First-principles data

| crystal | space group | system | method | remark | result | measured |
|---|---|---|---|---|---|---|
| corundum-type In2O3 | R-3c | (0001) surface, 9.8 Å film | PBE0@PBE | - | ionization energy 8.0 eV | In2O3 (Ia-3): ionisation energy 8.15 eV |
| TiCrC2 | R-3m | W substituting for Cr, 1 in 7 | PBE | - | density of states within about 0.4 eV of the Fermi energy 0.510 states/eV per atom | - |
| NbSi₄Ti₃ | Pmmm | - | r2SCAN | - | cell parameter a 3.580 Å; cell length b 3.795 Å; unit-cell edge length c 8.687 Å | - |
| ordered Ba₀.₅Sr₀.₅PtAs | P3̄m1 | neutral Pt vacancy (V_Pt), 24 atoms per supercell | LDA | doubtful | density of states within about 0.4 eV of the Fermi energy 0.511 states/eV per atom | - |
| cinnabar-type CdTe | - | - | Stillinger-Weber (force field) | - | mean atomic volume 32 Å³ per atom | CdTe (F-43m): volume 34.01 Å³/atom (diffraction) |
| GeHg₂O₄ | Fddd | 2D sheet, 1L | PBE+D3(BJ) | - | mean distance to the closest neighbouring atom 1.840 Å; thickness t measured between outermost atomic centres 2.259 Å | - |
| CaZn2As2 | P-3m1 | - | PBEsol | doubtful: it includes the strain energy of another functional's geometry | formation enthalpy -0.6 eV/atom | - |
| ordered Mg₀.₈Zn₀.₂O | Immm | (001) face, film thickness 22.1 Å | LDA | - | ionization energy 4.9 eV | - |
| Ge₂Pd₂Sr | I4/mmm | Pt-on-Pd substitution (Pt_Pd), substitution level 1/10 | vdW-DF-cx | doubtful: it includes the strain energy of another functional's geometry | energy of substitution -0.1 eV | - |
| ZrO2 | P42/nmc | (100) surface, 3.6 Å film | PBE | - | E_vac − E_CBM 2.6 eV | ZrO2 (phase not stated): electron affinity 2.5 eV |
| N₂OZr₂ | Pnma | (001) face, film thickness 16.8 Å | PBEsol | - | mean distance to the closest neighbouring atom 2.126 Å; height difference between the highest and lowest nuclei in the film 15.97 Å; minimum nearest-neighbour distance 1.981 Å | - |
| BiSb3Ta4Se16 | - | sheet | WC | doubtful: it includes the strain energy of another functional's geometry | mixing enthalpy ΔH_mix with respect to SbTaSe₄ and BiTaSe₄ in the same 2D structure 0.277 meV/atom | - |
| ordered Si₀.₅Ge₀.₅ | C2/c | (001) face, 4.8-Å-thick slab passivated with hydrogen | r2SCAN | - | theoretical min. direct gap 2.221 eV | - |
| orthorhombic PtSi | - | Zn-on-Pt substitution (Zn_Pt), substitution level 1/16 | r2SCAN | doubtful: it includes the strain energy of another functional's geometry | energy of substitution 2.4 eV | - |
| Ta | Im-3m | neutral Ta vacancy, 32-atom cell | PBE | - | mean outward NN displacement Δr around the defect -0.151 Å; largest displacement of a host atom 0.151 Å | - |
| SnGe2C3 | Imm2 | (010) surface, 20.0 Å film, hydrogen-capped | PBEsol | - | E_surf with the bulk solid and H₂ molecules as reference states -0.273 J m⁻² | - |
| In2AlAs3 | I-4m2 | (100) surface, 8.5 Å film | PBE0@PBE | - | ionization energy 5.7 eV | - |
| beta-Ga2O3 | C2/m | (100) surface, 17.9 Å film | vdW-DF2 | - | ionization energy 7.4 eV | - |
| Co₂InNa₃O₆ | C2/m | - | LDA | - | mean atomic volume 10 Å³ per atom | - |
| SnSi3Ge4 | Pm | neutral Ge vacancy (next to 3 Ge and 1 Si), 32-atom cell | PBE | - | theoretical occupied-unoccupied gap 0.000 eV | - |
| ordered Hf₀.₅Ti₀.₅Si₁.₅Ge₀.₅ | Cm | neutral Ti vacancy (V_Ti) (site 2 of 2), 24 atoms per supercell | r2SCAN | - | density of states within about 0.4 eV of the Fermi energy 0.282 states/eV per atom | - |
| CoMnP₂ | Pmn2₁ | - | PET-OMat-S (machine-learned potential) | - | formation enthalpy -0.6 eV/atom | - |
| CSi₃ | P3m1 | (112̄0) face, film thickness 6.8 Å | PBE | - | E_vac − E_CBM 4.5 eV | - |
| A-type Y2O3 | P-3m1 | (0001) surface, 17.7 Å film | LDA | - | E_vac − E_CBM 2.4 eV | Y2O3 (Ia-3): electron affinity 1.84 eV |
| wurtzite ZnO | P63mc | (10-10) surface, 11.2 Å film | SevenNet-l3i5 (machine-learned potential) | - | surface energy γ 0.9 J m⁻² | - |
| ordered LiTa₀.₅Nb₀.₅O₃ | C2 | - | PBE | - | Nb–neighbour distance averaged over the 6 closest atoms 2.003 Å; Ta–neighbour distance averaged over the 6 closest atoms 2.004 Å | - |
| ScHf2C3 | P-3m1 | (10-10) surface, 8.5 Å film | PBEsol | - | mean distance to the closest neighbouring atom 2.173 Å; height difference between the highest and lowest nuclei in the film 7.138 Å; minimum nearest-neighbour distance 2.104 Å | - |
| PW | P6̄m2 | B-on-P substitution (B_P), substitution level 1/18 | r2SCAN | doubtful: it includes the strain energy of another functional's geometry | energy of substitution 0.5 eV | - |
| ordered Hf₀.₅Zr₀.₅SiSe₀.₅S₀.₅ | Imm2 | - | PBEsol | - | Hf–neighbour distance averaged over the 9 closest atoms 2.758 Å | - |
| Cl₆K₂W | Fm3̄m | (111) face, film thickness 11.5 Å | PBE | - | theoretical band gap 0.0 eV | - |
| O₂SrZn | Pnma | (001) face, film thickness 5.6 Å | PBEsol | - | ionization energy 5.5 eV | - |
| Sb₃SiZr₅ | P6₃/mcm | - | r2SCAN | - | density of states within about 0.4 eV of the Fermi energy 0.410 states/eV per atom | - |